DFT results

| Formula | Space group | System | Theory | Remark | Result | experimental value |
|---|---|---|---|---|---|---|
| AgLaRb2I6 | #164 | in the Cs2LaAgI6 lattice | HSE06 | - | calculated band gap 3.6 eV | - |
| AlAu5 | #65 | - | r²SCAN | without LO-TO splitting | top optical phonon 187 cm-1 | - |
| Zn4SSeTe2 | Cm | - | r²SCAN | - | lowest optical phonon at the zone centre (negative if imaginary) 50.62 cm⁻¹ | - |
| InV3 | #223 | in the Ta3In lattice | HSE06 | - | net moment 1.0 μB/atom | - |
| SnGe2 | #164 | - | r²SCAN | - | volume 27 Å³/atom | - |
| dinickel phosphide | #225 | - | HSE06 | - | density of states within about 0.2 eV of the Fermi level 0.562 states/eV per atom; mean Fermi velocity 6.515 10⁵ m/s | - |
| Pt4VMnHf2 | #65 | - | AM05 | doubtful: it includes the strain energy of another functional's geometry | energy of formation -0.7 eV/atom | - |
| BiTeF | P3m1 | - | vdW-DF-cx | - | bulk modulus 39 GPa | - |
| Zr5V | C2/m | - | PBEsol | - | elastic Debye temperature 244.5 K | - |
| chalcopyrite copper gallium selenide | - | - | PET-OMAD-S (machine-learned potential) | without LO-TO splitting | top optical phonon 239 cm-1 | highest zone-centre phonon = 257 cm⁻¹ (polarised infrared reflectivity) |
| GaB3N4 | Pm | - | r²SCAN | - | energy of formation -0.8 eV/atom | - |
| NbTi2GeSi5 | #5 | - | HSE06 | - | calculated band gap 0.0 eV | - |
| Co2RuScC | #123 | - | HSE06 | - | calculated band gap 0.0 eV | - |
| Sc2HfIn | P4/mmm | - | MACE-MPA-0 (machine-learned potential) | - | volume 23 Å³/atom | - |
| BeLiP | #129 | under uniaxial strain of -0.75% in the [001] direction | LDA (VWN) | - | calculated smallest direct gap 1.543 eV | - |
| Ga4ZnCaO8 | #216 | - | WC | - | energy of mixing from ZnGa2O4 and CaGa2O4 in the Fd-3m structure 13.84 meV/atom | - |
| Cd3S2Se | Pmn21 | - | r²SCAN | - | volume 26 Å³/atom | - |
| Ge2TeSe4S2 | #5 | - | mBEEF | doubtful: it includes the strain energy of another functional's geometry | energy of formation 0.0 eV/atom | - |
| AlIn2ScN4 | #38 | - | SCAN | doubtful: it includes the strain energy of another functional's geometry | energy of formation -0.9 eV/atom | - |
| ZrV2CN2 | Imm2 | - | PBEsol | - | bulk modulus 282 GPa | - |
| ZnHg2MgTe4 | #156 | [11-20], [0001] shear strain component = +1.12% | r²SCAN | - | calculated band gap 0.5 eV | - |
| ordered Sn0.1Si0.9 | #82 | - | PBEsol | doubtful | static permittivity 14 | - |
| AlGa5P2As4 | #146 | - | GAM | - | hole mass (harmonic mean over directions) 0.169 m_e; shear modulus (Hill average) 44.36 GPa; Young's modulus (Hill average) 107.3 GPa; elastic constant C11 126.4 GPa; elastic constant C12 35.89 GPa | - |
| HfZrGe2O8 | I-4m2 | +1.5% biaxial strain in the (100) plane | r²SCAN | - | lattice constant c 6.361 Å; density 6.294 g/cm³; mean distance to the nearest neighbour 1.813 Å; shortest distance from Zr to its first shell of neighbours 2.112 Å; longest distance from Zr to its first shell of neighbours 2.352 Å; strain normal to the (100) plane -0.891 % | - |
| AlNi2Fe2 | #166 | - | PBEsol | - | energy of formation -0.2 eV/atom | - |
| PtSnTiS6 | #146 | at p = 2 GPa | HSE06+D3(BJ) | - | calculated smallest direct gap 1.338 eV | - |
| PbFCl-type SrFI | - | - | GW (G0W0 from HSE06) | - | calculated band gap 7.0 eV | - |
| Al5Ag | #47 | - | PBEsol | without LO-TO splitting | top optical phonon 311 cm-1 | - |
| Sn3TiS5Se3 | #156 | - | rVV10 | - | bulk modulus 36 GPa | - |
| ReO3-type calcium hexafluorozirconate | - | - | PBEsol | - | energy of formation -3.8 eV/atom | - |
| Au3Fe | #59 | in the TaAu3 lattice | PET-OMat-S (machine-learned potential) | without LO-TO splitting | top optical phonon 147 cm-1 | - |
| Li3H3I2ClBr3 | #8 | ε_biax = +1% in the (001) plane, all other strains zero | r²SCAN | - | lowest optical phonon at the zone centre (negative if imaginary) 29.69 cm⁻¹; mean electronic relative permittivity 2.772; long-wavelength refractive index (mean over directions) 1.665 | - |